DFT results

iridium cadmium silicide (Ir₄Cd₃Si) (Fmmm)
functional: DFT (PBEsol)
average volume per atom: 15.3 Å³ per atom

intermetallic SrMg₂In₆ (Immm)
functional: MACE-MPA-0 (machine-learned potential)
average volume per atom: 28.4 Å³ per atom

β-silver(I) iodide
functional: MACE-MPA-0+D3(BJ) (machine-learned potential)
average volume per atom: 34.5 Å³ per atom
measured: volume = 34.03 Å³/atom (diffraction)

ZrPtPdIn (F-43m)
functional: r2SCAN meta-GGA
average volume per atom: 17.9 Å³ per atom

calcium vanadium boride (CaV₂B₆) (Immm)
functional: OFR2
average volume per atom: 9.6 Å³ per atom

barium tin telluride (BaSn₂Te₃) (P-3m1)
functional: DFT (PBEsol)
average volume per atom: 34.7 Å³ per atom

rubidium indium bismuth iodide (Rb₂InBiI₆) (R3)
functional: DFT (PBEsol)
average volume per atom: 46.5 Å³ per atom

Ca₇PbO₄Po₄ (I-42m)
functional: HSE06 hybrid DFT
average volume per atom: 24.6 Å³ per atom

CrFeCoGa (F-43m)
functional: DFT (PBEsol)
average volume per atom: 11.2 Å³ per atom

ordered Sr₀.₇₅Ca₀.₂₅ZrO₃ (P-42m)
functional: MACE-MPA-0+D3(BJ) (machine-learned potential)
average volume per atom: 14.0 Å³ per atom

Hf4Zr2FeAs2 (Amm2)
functional: HSE06 hybrid DFT
average volume per atom: 18.9 Å³ per atom

intermetallic TaMo₂ (P4/mmm)
functional: EAM (force field)
average volume per atom: 16.3 Å³ per atom

K₂AgAuZrTe₄ (C222)
functional: r2SCAN meta-GGA
average volume per atom: 33.6 Å³ per atom

ordered Mg₀.₂₅Cd₀.₂₅Zn₀.₂₅Hg₀.₂₅S (I-4)
functional: DFT (PBEsol)
average volume per atom: 22.8 Å³ per atom

ordered In₀.₂Al₀.₈As₀.₂Sb₀.₈ (R3m)
functional: DFT (PBEsol)
average volume per atom: 28.9 Å³ per atom

intermetallic TiNbCu (P4/nmm)
functional: AM05
average volume per atom: 15.1 Å³ per atom

AcSbOSe₂ (P4/nmm)
functional: DFT-LDA
average volume per atom: 23.9 Å³ per atom

ordered Ga₀.₅Al₀.₅Bi (I-42d)
functional: r2SCAN meta-GGA
average volume per atom: 32.1 Å³ per atom

intermetallic ScTi₃Co₄Ni₄ (Cm)
functional: DFT (PBEsol)
average volume per atom: 12.2 Å³ per atom

magnesium hafnium manganese nitride (Mg₃HfMn₂N₆) (C2/m)
functional: r2SCAN meta-GGA
remark: not the ground state
average volume per atom: 9.8 Å³ per atom

ordered Sr₄Te₁.₅Se₁.₅ (C2/m)
functional: PET-OMAD-S (machine-learned potential)
average volume per atom: 36.8 Å³ per atom

Ti8Co5Ir3 (I4/mmm)
functional: DFT (PBEsol)
average volume per atom: 13.6 Å³ per atom

YGa3Al2 (P-3m1)
functional: r2SCAN meta-GGA
average volume per atom: 18.5 Å³ per atom

ordered PuSb₀.₇₅P₀.₂₅ (Pm-3m)
functional: DFT (PBEsol)
average volume per atom: 27.5 Å³ per atom